DFT (PBE) run on GaAlNP (space group R3m, rhombohedral) finished: cell parameter a = 3.548 angstrom, cell parameter along the c axis = 17.55 angstrom
DFT-LDA run on In6PAs5 (space group P2, monoclinic), Si atom occupying an As lattice site (site 3 of 3), 1-in-10 replacement finished: cell parameter a = 5.993 angstrom, b-axis length = 5.983 angstrom, cell parameter along the c axis = 9.486 angstrom, ⟨d_NN⟩ (dopant site, 4-fold coordination) = 2.542 angstrom, relative change in volume per atom = -0.563 %
DFT (PBEsol) run on intermetallic HfSn2 (space group P6_222, hexagonal) finished: cell parameter a = 5.467 angstrom, cell parameter along the c axis = 7.581 angstrom, ρ_calc = 10.56 g cm⁻³, nearest-neighbor distance averaged over all atoms = 2.977 angstrom, separation of the closest pair of atoms = 2.977 angstrom [experiment: a = 5.487, c = 7.625 Å]
DFT (PBEsol) run on Ga3Al2P3As2 (space group Imm2) finished: cell parameter a = 3.917 angstrom, b-axis length = 3.919 angstrom, cell parameter along the c axis = 27.65 angstrom, ρ_calc = 3.959 g cm⁻³, nearest-neighbor distance averaged over all atoms = 2.385 angstrom, separation of the closest pair of atoms = 2.370 angstrom
rev-vdW-DF2 run on TaMoS3Se (space group P3m1, trigonal) finished: cell parameter a = 3.279 angstrom, cell parameter along the c axis = 12.41 angstrom
DFT (PBEsol) run on Si7C4Ge3 (space group Imm2, orthorhombic), N atom occupying a C lattice site (site 1 of 2), x_N = 25% finished: cell parameter a = 3.010 angstrom, b-axis length = 27.90 angstrom, cell parameter along the c axis = 4.656 angstrom, ⟨d_NN⟩ (dopant site, 4-fold coordination) = 2.065 angstrom, relative change in volume per atom = 1.301 %
DFT (r2SCAN) run on NaZnSb (space group P4/nmm), Cu substituting for Zn, 1 in 8 finished: cell parameter a = 4.376 angstrom, cell parameter along the c axis = 7.481 angstrom, ⟨d_NN⟩ (dopant site, 4-fold coordination) = 2.732 angstrom, relative change in volume per atom = -1.532 %
DFT (PBEsol) run on intermetallic Mg3Ag4In (space group R-3m, rhombohedral) finished: cell parameter a = 4.662 angstrom, cell parameter along the c axis = 22.91 angstrom
DFT (PBEsol) run on tin arsenide (Sn4As3) (space group R-3m, rhombohedral), P atom occupying an As lattice site (site 2 of 2), x_P = 8.33% finished: cell parameter a = 4.074 angstrom, cell parameter along the c axis = 35.77 angstrom, ⟨d_NN⟩ (dopant site, 6-fold coordination) = 2.787 angstrom, relative change in volume per atom = -0.661 %
DFT (PBEsol) run on copper indium gallium selenide (Cu2InGaSe4) (space group I-4, tetragonal), Mg atom occupying a Cu lattice site (site 1 of 2), 1-in-8 replacement finished: cell parameter a = 5.721 angstrom, cell parameter along the c axis = 11.45 angstrom, ⟨d_NN⟩ (dopant site, 4-fold coordination) = 2.573 angstrom, relative change in volume per atom = 2.611 %
DFT (PBE) run on lanthanum calcium tin oxide (La2CaSnO6) (space group R-3, rhombohedral) finished: cell parameter a = 6.011 angstrom, cell parameter along the c axis = 14.38 angstrom
DFT (PBEsol) run on manganese telluride (MnTe) (space group P6_3/mmc, hexagonal) finished: cell parameter a = 3.994 angstrom, cell parameter along the c axis = 6.270 angstrom [experiment: a = 4.13, c = 6.71 Å (NiAs type (B8))]
DFT (PBEsol) run on rutile VO2 (space group P42/mnm), Sb substituting for V, 1 in 8 finished: cell parameter a = 4.557 angstrom, cell parameter along the c axis = 2.881 angstrom, ⟨d_NN⟩ (dopant site, 6-fold coordination) = 1.992 angstrom, relative change in volume per atom = 3.413 %
DFT (PBE) run on trogtalite (CoSe2), Te atom occupying a Se lattice site, x_Te = 12.5% finished: cell parameter a = 5.910 angstrom, ⟨d_NN⟩ (dopant site, 4-fold coordination) = 2.556 angstrom, relative change in volume per atom = 3.610 %
DFT (PBE) run on intermetallic Ta3Al5 (space group Pmmm, orthorhombic) finished: cell parameter a = 3.869 angstrom, b-axis length = 4.084 angstrom, cell parameter along the c axis = 8.316 angstrom
DFT (PBEsol) run on Si6CN7 (space group P3), far pair finished: cell parameter a = 7.902 angstrom, cell parameter along the c axis = 5.572 angstrom, shortest C–C distance = 4.632 angstrom
DFT (PBEsol) run on Cd5SSe4 (space group Cm, monoclinic), Sb atom occupying a Cd lattice site (site 2 of 5), 1-in-15 replacement finished: cell parameter a = 7.472 angstrom, b-axis length = 4.248 angstrom, cell parameter along the c axis = 17.84 angstrom, ⟨d_NN⟩ (dopant site, 4-fold coordination) = 2.817 angstrom, relative change in volume per atom = 1.652 %
DFT (PBEsol) run on magnesium oxide (MgO2) (space group R-3m, rhombohedral), Li atom occupying a Mg lattice site, 1-in-8 replacement finished: cell parameter a = 3.160 angstrom, cell parameter along the c axis = 10.37 angstrom, ⟨d_NN⟩ (dopant site, 6-fold coordination) = 2.105 angstrom, relative change in volume per atom = -0.755 %
rVV10 run on AlB5N6 (space group Cm) finished: cell parameter a = 13.09 angstrom, b-axis length = 2.598 angstrom, cell parameter along the c axis = 7.112 angstrom
DFT (PBEsol) run on AlPO4 (space group I-4, tetragonal), Si atom occupying an Al lattice site, 1-in-8 doping, with -1% equibiaxial strain parallel to (001) finished: cell parameter a = 4.986 angstrom, cell parameter along the c axis = 7.411 angstrom, ⟨d_NN⟩ (dopant site, 4-fold coordination) = 1.639 angstrom, relative change in volume per atom = -0.405 %
DFT (PBE) run on SiGe (space group P2_1/m, monoclinic), S atom occupying a Ge lattice site (next to 3 Ge and 1 Si), -1.2% biaxial strain in the (001) plane (cubic {110}), 1 in 16 substituted finished: cell parameter a = 5.532 angstrom, b-axis length = 3.925 angstrom, cell parameter along the c axis = 8.071 angstrom, ⟨d_NN⟩ (dopant site, 4-fold coordination) = 2.521 angstrom, relative change in volume per atom = 1.085 %
DFT (PBEsol) run on PdSb2 (space group Pa-3) finished: cell parameter a = 6.461 angstrom, ρ_calc = 8.616 g cm⁻³, nearest-neighbor distance averaged over all atoms = 2.674 angstrom, separation of the closest pair of atoms = 2.674 angstrom [experiment: a = 6.459 Å (pyrite), density 8.625 g/cm³ (pyrite, 298 K)]
DFT (PBE) run on Cd2Zn3S3Te2 (space group R3m, rhombohedral), In atom occupying a Cd lattice site (next to 1 S and 3 Te), x_In = 25% finished: cell parameter a = 4.174 angstrom, cell parameter along the c axis = 52.69 angstrom, ⟨d_NN⟩ (dopant site, 4-fold coordination) = 2.862 angstrom, relative change in volume per atom = 1.305 %
DFT (PBE) run on intermetallic SrAg5 (space group P6/mmm, hexagonal), K atom occupying a Sr lattice site, x_K = 25% finished: cell parameter a = 5.778 angstrom, cell parameter along the c axis = 4.646 angstrom, ⟨d_NN⟩ (dopant site, 18-fold coordination) = 3.602 angstrom, relative change in volume per atom = 0.404 %
DFT (PBE) run on CrSi2-type TaGe2 finished: cell parameter a = 5.005 angstrom, cell parameter along the c axis = 6.803 angstrom, ρ_calc = 11.01 g cm⁻³, nearest-neighbor distance averaged over all atoms = 2.683 angstrom, separation of the closest pair of atoms = 2.678 angstrom [experiment: a = 4.938, c = 6.74 Å (C40), density 11.28 g/cm³ (CrSi2 type, pycnometric)]
DFT-LDA run on InB2N3, 2D slab finished: cell parameter a = 4.839 angstrom, thickness excluding van der Waals radii = 0.000 angstrom
DFT (PBEsol) run on intermetallic InGa (space group Pm-3m, cubic) finished: cell parameter a = 3.529 angstrom
DFT (PBE) run on intermetallic RhCo2 (space group P-3m1, trigonal) finished: cell parameter a = 2.606 angstrom, cell parameter along the c axis = 6.245 angstrom, ρ_calc = 9.980 g cm⁻³, nearest-neighbor distance averaged over all atoms = 2.507 angstrom, separation of the closest pair of atoms = 2.458 angstrom
DFT (r2SCAN) run on Nb2Si3C5 (space group Imm2, orthorhombic), B atom occupying a C lattice site (site 3 of 3), x_B = 10% finished: cell parameter a = 3.170 angstrom, b-axis length = 16.36 angstrom, cell parameter along the c axis = 4.657 angstrom, ⟨d_NN⟩ (dopant site, 4-fold coordination) = 2.088 angstrom, relative change in volume per atom = 1.641 %
DFT-LDA run on MgO (space group P42/mnm) finished: cell parameter a = 5.444 angstrom, cell parameter along the c axis = 3.245 angstrom
DFT (PBEsol) run on D022 NbAl3 (space group I4/mmm), V substituting for Nb, 1 in 9 finished: cell parameter a = 3.815 angstrom, cell parameter along the c axis = 8.534 angstrom, ⟨d_NN⟩ (dopant site, 12-fold coordination) = 2.781 angstrom, relative change in volume per atom = -0.809 %
DFT (PBE) run on 2H-LiNbS2 finished: cell parameter a = 3.371 angstrom, cell parameter along the c axis = 12.91 angstrom [experiment: a = 3.331, c = 12.9 Å (diffraction)]